DFT results

Q: What does r²SCAN+rVV10 give for PtF4 in Fdd2?
A: The compression modulus is 51 GPa.

Q: What does r²SCAN give for h-FeScO3?
A: The magnetic moment per atom is 0.0 Bohr magnetons per atom.

Task: estimate the r²SCAN result for MgPdP in Pnma.
Answer: ΔHf -0.6 eV/atom

Q: What does r²SCAN+rVV10 give for Sr2CrRuO6 in R-3?
A: The mean atomic volume is 12 Å3/atom.

Task: estimate the an optimally tuned hybrid (PBE-based) result for LiYTe2 in R-3m.
Answer: tuned short-range Fock exchange fraction α 34.9 % and quadratic spread of the Wannier function used to tune the functional 3.14 Å²

Q: What does r²SCAN give for MnCrS2 in C2/m?
A: The largest atom-resolved magnetic moment is 4.30 μB, the unsigned degree of spin polarisation at EF is 0.0 % and the ferromagnetic stabilization energy relative to the lowest competing magnetic order is -53 meV per magnetic atom.

Q: What does r²SCAN give for AgBiNi2O5 in Pmc21?
A: The ρ is 7.89 g cm⁻³, the atomisation energy per atom is 3.97 eV/atom and the DOS at the Fermi level is 0.304 per eV per atom.

Q: What does r²SCAN give for RbBaBi2O6 in Fm-3m?
A: The ΔHf is -1.6 eV/atom.

Task: estimate the r²SCAN result for CuInO(AsO4) in C2/c.
Answer: magnetic moment per atom 0.0 Bohr magnetons per atom

Q: What does r²SCAN give for BaAg2S2 in I4/mmm?
A: The ρ is 6.09 g cm⁻³ and the atomisation energy per atom is 3.77 eV/atom.

Q: What does r²SCAN+U give for K2ScCrF6 in Fm-3m (remark: the magnetic order is undecided)?
A: The largest atom-resolved magnetic moment is 3.97 μB, the magnetic polarization J is 0.37 T, the unsigned degree of spin polarisation at EF is 100 % and the ferromagnetic stabilization energy relative to the lowest competing magnetic order is 0.0 meV per magnetic atom.

Task: estimate the HSE06 result for chalcopyrite LiGaSe2.
Answer: calculated Eg 3.2 eV
In experiments on it, the band gap is 3.3 eV (powder, diffuse reflectance).